Within r2SCAN+rVV10, triclinic Nb₂SiTe₄ (space group P-1) is found to have a rigidity modulus of 28 GPa and a modulus of elasticity in tension of 68 GPa.

Within DFT (PBEsol), monoclinic ThRu₂Os₂As₁₀P₂ (space group C2/m) is found to have a rigidity modulus of 100 GPa and a modulus of elasticity in tension of 246 GPa.

Within r2SCAN meta-GGA, hexagonal Mg₂Ti₂WN₅ (space group P6₃/mmc) is found to have a rigidity modulus of 195 GPa and a modulus of elasticity in tension of 466 GPa.

Within r2SCAN+rVV10, trigonal RbErMgBr₆ (space group P312) is found to have a rigidity modulus of 7 GPa and a modulus of elasticity in tension of 17 GPa.

Sc2TcNi (space group Fm-3m) was studied in r2SCAN+rVV10, where its rigidity modulus equals 63 GPa and its modulus of elasticity in tension equals 162 GPa.

K2NiF4-type Sr₂RuO₄ was studied in r2SCAN meta-GGA, where its rigidity modulus equals 78 GPa and its modulus of elasticity in tension equals 199 GPa. In the lab, it shows a shear modulus of 66.79 GPa (single crystal, 295 K).

Within r2SCAN meta-GGA, VMnCoGa (space group F-43m) is found to have a rigidity modulus of 88 GPa and a modulus of elasticity in tension of 198 GPa.

Within r2SCAN+rVV10, monoclinic ordered Ge₀.₅Si₀.₅Se (space group P2₁/m) is found to have a rigidity modulus of 19 GPa and a modulus of elasticity in tension of 47 GPa.

cubic LaRh₃B (space group Pm-3m) was studied in DFT-LDA, where its rigidity modulus equals 74 GPa and its modulus of elasticity in tension equals 197 GPa.

orthorhombic NaPt₃O₆ (space group Cmmm) was studied in r2SCAN meta-GGA, where its rigidity modulus equals 72 GPa and its modulus of elasticity in tension equals 191 GPa.

Within r2SCAN meta-GGA, hexagonal PdHg (space group P6₃/mmc) is found to have a rigidity modulus of 23 GPa and a modulus of elasticity in tension of 64 GPa.

Within r2SCAN+U, monoclinic PbCoGeO₄ (space group P2₁) is found to have a rigidity modulus of 23 GPa and a modulus of elasticity in tension of 61 GPa.

Within r2SCAN meta-GGA, hexagonal Ni₆Si₂B (space group P-62m) is found to have a rigidity modulus of 87 GPa and a modulus of elasticity in tension of 232 GPa.

Within r2SCAN+rVV10, Li3BiTe (space group I4/mmm) is found to have a rigidity modulus of 11 GPa and a modulus of elasticity in tension of 30 GPa.

hexagonal YAs (space group P6₃/mmc) was studied in r2SCAN meta-GGA, where its rigidity modulus equals 55 GPa and its modulus of elasticity in tension equals 135 GPa.

Within r2SCAN+U, tetragonal TiVO₄ (space group I4₁md) is found to have a rigidity modulus of 118 GPa and a modulus of elasticity in tension of 307 GPa.

monoclinic MgMnF₄ (space group P2₁/c) was studied in r2SCAN+U, where its rigidity modulus equals 40 GPa and its modulus of elasticity in tension equals 105 GPa.

monoclinic Cu₂Se (space group P2₁/c) was studied in r2SCAN+rVV10, where its rigidity modulus equals 22 GPa and its modulus of elasticity in tension equals 57 GPa.

Within r2SCAN+rVV10, tetragonal Mg₃VS₄ (space group P4/mmm) is found to have a rigidity modulus of 60 GPa and a modulus of elasticity in tension of 147 GPa.

Within r2SCAN meta-GGA, orthorhombic Sr₂Si is found to have a rigidity modulus of 19 GPa and a modulus of elasticity in tension of 47 GPa.

LiLuMo3O8 (space group P63mc) was studied in r2SCAN+U, where its rigidity modulus equals 76 GPa and its modulus of elasticity in tension equals 197 GPa.

Within r2SCAN meta-GGA, orthorhombic Ta₃SiC (space group Cmcm) is found to have a rigidity modulus of 134 GPa and a modulus of elasticity in tension of 341 GPa.

Within r2SCAN meta-GGA, Mg2Rh3Al5 (space group R-3m) is found to have a rigidity modulus of 50 GPa and a modulus of elasticity in tension of 133 GPa.

Within r2SCAN+U, rhombohedral FeMoO₃ (space group R3c) is found to have a rigidity modulus of 74 GPa and a modulus of elasticity in tension of 199 GPa.